Computed values

Formula & Symmetry & Case & Functional & Remark & Result & measured \\
\hline
rhombohedral NbCsO$_{3}$ & R3m, #160 & - & RPA@r²SCAN & - & formation energy -2.51 eV/atom & - \\
monoclinic ordered InSe$_{0.25}$S$_{0.75}$ & Cm, #8 & - & rVV10 & - & calculated smallest direct gap 0.240 eV & - \\
2H-TaSe$_{2}$ & P6$_{3}$/mmc, #194 & +1.6% strain along the [1-100] axis, no transverse cell relaxation & HSE06+D3(BJ) & - & density of states within about 0.2 eV of the Fermi level 0.645 states/eV per atom; energy relative to the unstrained cell 2.924 meV/atom; uniaxial stress, positive in tension 2.827 GPa & - \\
hexagonal ZrTe & P-6m2, #187 & -1.5% uniaxial strain parallel to [11-20] & WC & - & volume 23.7 Å³/atom & unstrained ZrTe (P-6m2): volume 23.68 Å³/atom (diffraction) \\
cubic Na$_{3}$AsSe$_{4}$ & I-43m, #217 & - & LDA & - & volume 22.9 Å³/atom & - \\
CoGa2 & P4/mmm & +1% biaxial strain in the (110) plane & r²SCAN+rVV10 & - & volume 14.6 Å³/atom & - \\
B2Al5As4Sb3 & R3m & - & MACE-MPA-0 (machine-learned potential) & without LO-TO splitting & highest zone-center phonon 443 cm-1 & - \\
MgCdZn2O4 & Amm2 & - & PET-OMAD-S (machine-learned potential) & - & shear modulus (Hill average) 27.32 GPa; Young's modulus (Hill average) 75.83 GPa; Poisson's ratio (Hill average) 0.388; longitudinal speed of sound in a polycrystal 5.395 km/s; transverse speed of sound in a polycrystal 2.308 km/s; elastic Debye temperature 326.8 K & - \\